Simulation summary

Within LDA, In6NP5 [Pmm2] is found to have a volume of 23.0 Å³/atom.

Within PBEsol, SrPt2ZnCd [I-4m2] is found to have a volume of 20.7 Å³/atom.

Within PBEsol, CaIrRhO6 [P312] is found to have a volume of 12.5 Å³/atom.

ZnSiF6 [Fm-3m] was studied in PBEsol, where its volume equals 12.8 Å³/atom.

InSbSe [Pm] was studied in HSE06+D3(BJ), where its volume equals 31.4 Å³/atom.

Hf2WGa3 [R-3m] was studied in r2SCAN, where its volume equals 17.0 Å³/atom.

FeCo2AlC [P4/mmm] was studied in HSE06, where its volume equals 10.7 Å³/atom.

Within LAK, Ti2GeN [R-3m] is found to have a volume of 13.3 Å³/atom.

Within PBEsol, K3YLu2Te6 [C2/m] is found to have a volume of 33.5 Å³/atom.

Within HSE06, RbSr2TlI6 [R3] is found to have a volume of 49.9 Å³/atom.

K4Ta3NbO12 [Im-3m] was studied in LDA, where its volume equals 12.5 Å³/atom.

Sc2CuAl [P4/mmm] was studied in PET-OMat-S (machine-learned potential), where its volume equals 18.4 Å³/atom.

Within vdW-DF2, CaSn2 [P-3m1] is found to have a volume of 34.0 Å³/atom.

Within HSE06, ordered Hf0.5Zr0.5Zn [P4/mmm] is found to have a volume of 18.2 Å³/atom.

Experimentally, BaLa2ZnO5 (I4/mcm) has a volume of 15.38 Å³/atom (diffraction). Within r2SCAN, BaLa2ZnO5 [I4/mcm] is found to have a volume of 15.3 Å³/atom.

ZrB [Cmcm] was studied in r²SCAN-L, where its volume equals 13.5 Å³/atom.

SrCa3Ge2O8 [Pm] was studied in r2SCAN, where its volume equals 12.2 Å³/atom.

Pt3S2SeOTe2 [Cm] was studied in r2SCAN (remark: doubtful: it relaxed to a cell whose proportions differ from the given one's by over 8%), where its volume equals 21.8 Å³/atom.

Within r2SCAN, Cd4Zn3S6Se [R3m] (at 4 GPa) is found to have a volume of 22.0 Å³/atom.

RbF2 [I4/mmm] was studied in HSE06, where its volume equals 19.7 Å³/atom.

ordered Mg0.75Zn0.25O [P-6m2] (+1% uniaxial strain parallel to [11-20]) was studied in r2SCAN, where its volume equals 11.1 Å³/atom.

Within r2SCAN, ZrAl2Si [I-4m2] is found to have a volume of 16.4 Å³/atom.

Within MACE-MPA-0 (machine-learned potential), Al6Si5 [R-3c] ((0001) biaxial strain, ε = -0.8%) is found to have a volume of 19.2 Å³/atom.

Within HSE06, Zr6AlGa2N3 [C2/m] is found to have a volume of 16.1 Å³/atom.